Computed values

DFT-PBE run on ordered Mg₀.₂₅Cd₀.₂₅Zn₀.₅O (No. 156) finished: lattice constant a = 3.352 Å, lattice constant c = 10.99 Å, density = 5.147 g/cm³, mean distance to the nearest neighbour = 2.014 Å, shortest distance from O to its first shell of neighbours = 1.978 Å, longest distance from O to its first shell of neighbours = 2.241 Å
DFT-PBEsol run on W₃Ta₂CN₄ (No. 38), -0.5% uniaxial strain parallel to [001] finished: lattice constant a = 2.855 Å, lattice constant b = 2.896 Å, lattice constant c = 24.93 Å, density = 15.81 g/cm³, mean distance to the nearest neighbour = 2.188 Å, shortest distance from C to its first shell of neighbours = 2.194 Å
DFT-PBE run on iron dichloride (No. 136), biaxial ε_∥ = -2.4%, (001) plane (remark: not the ground state) finished: lattice constant a = 5.803 Å, lattice constant c = 3.659 Å, density = 3.417 g/cm³, mean distance to the nearest neighbour = 2.456 Å, shortest distance from Cl to its first shell of neighbours = 2.456 Å, longest distance from Cl to its first shell of neighbours = 2.465 Å [lab value: unstrained FeCl2 (lawrencite, R-3m): density 3.16 g/cm³ (specific gravity)]
DFT-PBEsol run on ordered Sn₀.₃₇₅Ge₀.₃₇₅Si₀.₂₅ (No. 25), +1% uniaxial strain parallel to [010] finished: lattice constant a = 4.173 Å, lattice constant b = 4.265 Å, lattice constant c = 11.88 Å, density = 4.950 g/cm³, mean distance to the nearest neighbour = 2.540 Å, shortest distance from Si to its first shell of neighbours = 2.467 Å
DFT-PBEsol run on HfPtSi (Pnma), -1.5% uniaxial strain along [001] finished: lattice constant a = 6.566 Å, lattice constant b = 3.891 Å, lattice constant c = 7.399 Å, density = 14.11 g/cm³, mean distance to the nearest neighbour = 2.534 Å, shortest distance from Si to its first shell of neighbours = 2.445 Å [lab value: HfPtSi (Pnma): a = 6.544, b = 3.88, c = 7.5 Å (X-ray diffraction, on the paper's own axes)]
rVV10 run on Ge₂SbAlTe₅ (No. 156) finished: lattice constant a = 4.254 Å, lattice constant c = 17.09 Å, density = 5.776 g/cm³, mean distance to the nearest neighbour = 2.946 Å
PBE+D3(BJ) run on Mo₃NbS₄Se₄ (No. 156), biaxial ε_∥ = +4.5%, (0001) plane finished: lattice constant a = 3.388 Å, lattice constant c = 24.31 Å, density = 5.668 g/cm³, mean distance to the nearest neighbour = 2.504 Å, shortest distance from Nb to its first shell of neighbours = 2.586 Å, longest distance from Nb to its first shell of neighbours = 2.587 Å
DFT-PBE run on Hf₂Li₆O₇ (No. 15), biaxial ε_∥ = +1.5%, (001) plane finished: lattice constant a = 10.58 Å, lattice constant b = 6.069 Å, lattice constant c = 10.11 Å, density = 5.312 g/cm³, mean distance to the nearest neighbour = 2.025 Å, shortest distance from Li to its first shell of neighbours = 1.964 Å [lab value: Hf2Li6O7 (C2/c): a = 10.416, b = 5.968, c = 10.159 Å (powder X-ray diffraction, on the paper's own axes)]
PBE+D3(BJ) run on HfVSSe₃ (No. 156), -1% uniaxial strain parallel to [112̄0] finished: lattice constant a = 3.520 Å, lattice constant c = 11.74 Å, density = 6.611 g/cm³, mean distance to the nearest neighbour = 2.530 Å, shortest distance from Hf to its first shell of neighbours = 2.505 Å, longest distance from Hf to its first shell of neighbours = 2.646 Å
r2SCAN+D3(BJ) run on InB₅N₆ (No. 189) finished: lattice constant a = 4.635 Å, lattice constant c = 6.652 Å, density = 3.394 g/cm³, mean distance to the nearest neighbour = 1.513 Å, shortest distance from B to its first shell of neighbours = 1.392 Å, longest distance from B to its first shell of neighbours = 1.546 Å
DFT-PBE run on niobium hemicarbide (No. 164), under 3 GPa finished: lattice constant a = 3.124 Å, lattice constant c = 4.966 Å, density = 7.825 g/cm³, mean distance to the nearest neighbour = 2.191 Å, shortest distance from Nb to its first shell of neighbours = 2.191 Å, longest distance from Nb to its first shell of neighbours = 2.191 Å [lab value: Nb2C (Mo2C type, P-3m1) at ambient pressure: density 7.85 g/cm³ (x-ray); Nb2C (Mo2C type, pseudohexagonal, P-3m1) at ambient pressure: a = 3.128, c = 4.974 Å]
DFT (LDA) run on ε-SnCu₃ (No. 59), biaxial ε_∥ = -1.5%, (001) plane finished: lattice constant a = 4.145 Å, lattice constant b = 5.306 Å, lattice constant c = 4.838 Å, density = 9.655 g/cm³, mean distance to the nearest neighbour = 2.560 Å, shortest distance from Cu to its first shell of neighbours = 2.528 Å [lab value: SnCu3 (Pmmn): a = 4.32, b = 5.49, c = 4.74 Å (diffraction, on the paper's own axes); unstrained SnCu3 (orthorhombic Cu3Ti type, Pmmn): density 8.9 g/cm³]